We ran TPSS on La2FeAlO6 (space group P4/mmm, No. 123) (at 6 GPa) (remark: doubtful) and found that its maximum site-projected spin moment is 2.030 μB. When paraelectric lithium tantalate (+4.5% biaxial strain in the (0001) plane, other dimensions held) is calculated with DFT-PBEsol (remark: doubtful), the electron effective mass m* is 0.55 m₀. When Li6SiWTe8 (space group P-42m, No. 111) (-0.8% biaxial strain in the (001) plane) is calculated with DFT-PBE, the out-of-plane strain normal to (001) is 0.211 %. We ran DFT-PBE on Ca3In (space group Fm-3m, No. 225) (+0.75% biaxial strain in the (111) plane) and found that its V/N is 33.2 A^3/atom. When TiRu3O8 (space group C2/m, No. 12) is calculated with optB88-vdW, the density of states N(E) averaged over approximately E_F ± 0.4 eV is 0.715 states/eV per atom. When Hg2SeTe (space group P3m1) is calculated with DFT (LDA) (remark: doubtful), the G_VRH is 12.68 GPa, the E_Hill is 35.14 GPa, the c11 is 67.93 GPa, the c12 is 46.93 GPa, the c13 is 36.66 GPa and the c33 is 84.47 GPa. We ran DFT-PBE on SnSiO4 (space group C2) (+3% biaxial strain in the (100) plane, other dimensions held) and found that its mean nearest-neighbor separation is 1.771 Å, its distance from oxygen to the closest atom in its first coordination shell is 1.632 Å and its distance from O to its farthest first-shell neighbor is 1.979 Å. We ran r2SCAN+D3(BJ) on AsSI (space group Pnma) (-2% biaxial strain in the (001) plane) and found that its strain energy is 3.866 meV/atom and its average of the two in-plane principal stresses (tension taken as positive) is -1.134 GPa. We ran PBE+D3(BJ) on WMo3Te8 (space group Pm, No. 6) (+3% biaxial strain in the (001) plane, other dimensions held) and found that its mean nearest-neighbor separation is 2.741 Å, its distance from molybdenum to the closest atom in its first coordination shell is 2.700 Å and its distance from Mo to its farthest first-shell neighbor is 2.968 Å. We ran rev-vdW-DF2 on fluorite-type strontium fluoride and found that its electron effective mass m* is 0.51 m₀. We ran DFT-PBEsol on InGaAl2N4 (space group P-42m, No. 111) (-1.6% uniaxial strain along [001]) and found that its lattice constant a is 4.589 Å, its lattice constant c is 4.473 Å, its crystallographic density D_x is 5.192 g/cm^3, its mean nearest-neighbor separation is 1.942 Å, its distance from aluminum to the closest atom in its first coordination shell is 1.911 Å and its distance from Al to its farthest first-shell neighbor is 1.911 Å. We ran SCAN on Fe3Ga (space group Fm-3m, No. 225) (on the lattice of Fe3Si) and found that its density of states N(E) averaged over approximately E_F ± 0.2 eV is 0.913 states/eV per atom, its Fermi-surface average of v_F is 2.952 10⁵ m/s, its spin polarization ratio near the Fermi energy is -58.25 % and its maximum site-projected spin moment is 2.393 μB. In experiments on unstrained Fe3Ga (Fm-3m), the ordered moment is 2.18 μB (for Fe, 298 K, site D). When SnPtTe4 (space group P2/m, No. 10) is calculated with DFT-PBEsol, the density of states N(E) averaged over approximately E_F ± 0.2 eV is 0.421 states/eV per atom. When layered hexagonal scandium nitride is calculated with DFT-r2SCAN, the static dielectric constant ε_0 is 26.0. As measured, ScN (Fm-3m) has a static permittivity of 29.5 (film, spectroscopic ellipsometry). When ZnGa6SiN8 (space group P-42m, No. 111) is calculated with DFT-PBEsol, the V/N is 11.1 A^3/atom. We ran vdW-DF-cx on AuAg3Sn4 (space group Pmma, No. 51) and found that its heat of formation is 0.01 eV/atom. When CsAgP2S6 (space group Imm2, No. 44) is calculated with DFT-PBE (remark: doubtful), the harmonic average of the effective mass of holes over crystal directions is 1.524 m₀. When half-Heusler ScPdSb is calculated with DFT-HSE06, the calculated band gap is 0.47 eV. Measurements on it find a band gap of 0.23 eV. We ran DFT-PBEsol on HfZr2VO8 (space group Amm2, No. 38) and found that its net magnetization is 0.08 μB/atom. We ran MACE-MPA-0 (machine-learned potential) on Pb2NbSnO6 (space group P4/mmm, No. 123) and found that its lowest optical phonon frequency at Γ (imaginary shown as negative) is -83.11 cm⁻¹. When VTi3Si4 (space group Pm, No. 6) is calculated with DFT-PBE, the V-site bond length averaged over the 7 nearest neighbours is 2.575 Å. When MgZn3O4 (space group R3m) (-3% uniaxial strain along [1-100]) is calculated with MACE-MPA-0+D3(BJ) (machine-learned potential), the V/N is 12.0 A^3/atom. When AuCuAl4 (space group I422, No. 97) (-1% uniaxial strain along [001]) is calculated with EAM (force field), the V/N is 17.2 A^3/atom. We ran PBE0@PBE on CuAu-ordered Ga2AsP and found that its calculated band gap is 2.50 eV. Experiment gives Ga2AsP (alloy, F-43m) a band gap of 2.0 eV (300 K). When B1 lead telluride is calculated with DFT-r2SCAN, the calculated band gap is 1.11 eV. Experimentally, it has a band gap of 0.31 eV (rock salt, 300 K). When BiTaO4 (bismuth tantalate) (space group I41/a, No. 88) is calculated with DFT-PBE, the total-energy difference E − E_Cmmm is -100.0 meV/atom. We ran DFT-PBE on YRe2SiC (space group Cmcm, No. 63) (+1% biaxial strain in the (001) plane) and found that its V/N is 15.9 A^3/atom. We ran AM05 on CO2 (carbon dioxide) (space group P6222, No. 180) and found that its calculated min. direct gap is 6.290 eV. We ran PBE+U on KCdNiF6 (space group Imma, No. 74) and found that its net magnetization is 0.00 μB/atom. We ran rev-vdW-DF2 on WMoS3Se (space group P3m1) (+1% biaxial strain in the (0001) plane) and found that its electron effective mass m* is 0.64 m₀. We ran PBE+U on Ta3SbO10 (space group P4mm, No. 99) and found that its harmonic average of the effective mass of holes over crystal directions is 1.529 m₀. When TlGeI3 (space group R3m, No. 160) (+0.8% uniaxial strain along [0001]) is calculated with DFT-r2SCAN, the calculated min. direct gap is 1.145 eV.